CsHgI$_{2}$Br (Pmm2) by r2SCAN+rVV10 => volume 40.5 Å³/atom
titanite-type CaGe$_{2}$O$_{5}$ (C2/c) by DFT-r2SCAN => volume 11.4 Å³/atom; vs experimental value: CaGe2O5 (P1): volume 11.28 Å³/atom (diffraction)
LiBaAuSnAs (P4/nmm) by DFT-PBE => volume 24.6 Å³/atom
LiTaOCl$_{4}$ (C2/m) by r2SCAN+rVV10 => volume 20.7 Å³/atom
YbB2S4 (I422) by r2SCAN+rVV10 => volume 17.2 Å³/atom
CaPdBr$_{6}$ (R$\bar{3}$) by rev-vdW-DF2 => volume 28.1 Å³/atom
LuAlSi (Cmcm) by DFT-r2SCAN => volume 18.3 Å³/atom
Ta2ReSbS6 (C2/m) by optB86b-vdW => volume 20.0 Å³/atom
Cs$_{2}$SnO$_{2}$ (P2$_{1}$2$_{1}$2$_{1}$) by r2SCAN+rVV10 => volume 26.8 Å³/atom
BaAg$_{2}$S$_{2}$ (I4$_{1}$/amd) by DFT-r2SCAN => volume 26.8 Å³/atom; vs experimental value: BaAg2S2 (P-3m1): volume 23.97 Å³/atom (diffraction)
Cs$_{2}$TiGe$_{3}$O$_{9}$ (P$\bar{6}$c2) by r2SCAN+rVV10 => volume 15.2 Å³/atom; vs experimental value: Cs2TiGe3O9 (P63/m): volume 15.46 Å³/atom (diffraction)
CsBr2Cl (Pmc21) by r2SCAN+rVV10 => volume 36.5 Å³/atom
LiPaF$_{6}$ (Fm$\bar{3}$m) by DFT-r2SCAN => volume 17.4 Å³/atom
Ca$_{2}$TlPb (Fm$\bar{3}$m) by DFT-PBE => volume 30.4 Å³/atom
Ra$_{2}$SrHf$_{3}$O$_{9}$ (P2$_{1}$/c) by DFT-r2SCAN => volume 14.6 Å³/atom
Sr$_{2}$Au$_{2}$O$_{5}$ (P4$_{2}$/m) by DFT-r2SCAN => volume 15.2 Å³/atom
Bi$_{3}$TeCl$_{7}$ (P3m1) by HSE06+D3 => volume 31.4 Å³/atom
sodium dichromate(VI) (Na$_{2}$Cr$_{2}$O$_{7}$) (C2/m), without spin polarization by DFT-r2SCAN => volume 14.6 Å³/atom; vs experimental value: Na2Cr2O7 (P-1): volume 14.97 Å³/atom (diffraction)
Li$_{3}$AgCr$_{2}$O$_{8}$ (C2/m) by DFT-r2SCAN => volume 11.6 Å³/atom
Cs2IBrF2 (I4mm) by DFT-r2SCAN => volume 32.9 Å³/atom
InSnTeI (Pm) by r2SCAN+rVV10 => volume 34.0 Å³/atom
KB4N4Cl (P3m1) by DFT-r2SCAN => volume 15.6 Å³/atom
La$_{2}$AcNpO$_{8}$ (P2$_{1}$/m) by DFT-r2SCAN => volume 16.9 Å³/atom
GeF$_{3}$ (P$\bar{1}$) by DFT-r2SCAN => volume 13.4 Å³/atom
YAg$_{3}$Al$_{2}$ (P6/mmm) by DFT-r2SCAN => volume 19.2 Å³/atom
TaW$_{2}$Te$_{6}$ (Cm) by rev-vdW-DF2 => volume 25.6 Å³/atom
Cu$_{4}$Cd$_{3}$WS$_{8}$ (I$\bar{4}$m2) by DFT-r2SCAN => volume 22.3 Å³/atom
SbPSO$_{7}$ (P1) by r2SCAN+rVV10 => volume 13.8 Å³/atom
tantalum hemihydride (Ta$_{2}$H) (Cm) by rev-vdW-DF2 => volume 12.8 Å³/atom
ruthenium diphosphide (RuP$_{2}$) (Fm$\bar{3}$m) by DFT-r2SCAN => volume 14.9 Å³/atom; vs experimental value: RuP2 (Pnnm): volume 14.42 Å³/atom (diffraction)
CsRb$_{2}$SbO$_{3}$ (P2$_{1}$3) by DFT-r2SCAN => volume 24.5 Å³/atom
R-diniobium pentoxide by DFT-r2SCAN => volume 14.0 Å³/atom; vs experimental value: volume 14.64 Å³/atom (diffraction)